Simulation summary

crystal	symmetry	system	functional	result	experimental value
trigonal V₂CoNi₂Si₄ (vanadium cobalt nickel silicide)	P3m1, no. 156	-	SCAN	magnetization M 0.16 Bohr magnetons per atom	-
wurtzite boron monophosphide	-	sheared by +4.5% between the [11̄00] and [112̄0] axes	mBEEF	computed direct gap Eg,dir 2.472 eV	BP (F-43m): smallest direct gap 4.25 eV (film, photo- and electroreflectance)